Within optB88-vdW, ZrS (P4/nmm) ((110)-plane biaxial strain: -0.8%) is found to have a volume per atom of 17.8 Å³ per atom. Experiment gives unstrained ZrS (P4/nmm) a volume of 19.88 Å³/atom (diffraction).
Mo₂Ag₂Cu (I4mm) was studied in HSE, where its volume per atom equals 15.2 Å³ per atom.
Au₂InSn₃ (P4̄m2) was studied in r²SCAN, where its volume per atom equals 24.8 Å³ per atom.
Within HISS, BiO2 (C2/c) is found to have a volume per atom of 14.0 Å³ per atom. When BiO2 (C2/c) is measured, the volume is 13.98 Å³/atom (diffraction).
Tl₂PdF₃Br (Amm2) was studied in GAM (remark: doubtful: it relaxed to a cell whose proportions differ from the given one's by over 8%), where its volume per atom equals 24.3 Å³ per atom.
Within PET-OMat-S (machine-learned potential), TiV₂MoO₆ (R3) ((112̄0)-plane biaxial strain: +2.4%) is found to have a volume per atom of 11.5 Å³ per atom.
NaLi₃B₂F₁₀ (C2/m) ((001)-plane biaxial strain: +0.5%) was studied in GGA-PBEsol, where its volume per atom equals 11.0 Å³ per atom.
TlBiF₄ (P4/mmm) was studied in SevenNet-l3i5 (machine-learned potential), where its volume per atom equals 18.3 Å³ per atom.
Within r²SCAN+D3(BJ)-ATM, SrHfO₃ (Cmcm) is found to have a volume per atom of 13.4 Å³ per atom.
Ti2Pd3 (C2/m) was studied in r²SCAN, where its volume per atom equals 15.2 Å³ per atom. Experiment gives Ti2Pd3 (Cmcm) a volume of 15.33 Å³/atom (diffraction).
Within rVV10, SrBi₂O₄ (C2/m) is found to have a volume per atom of 18.5 Å³ per atom.
SeTe2 (P1) (+1% biaxial strain in the (001) plane) was studied in r²SCAN+D3(BJ), where its volume per atom equals 32.3 Å³ per atom.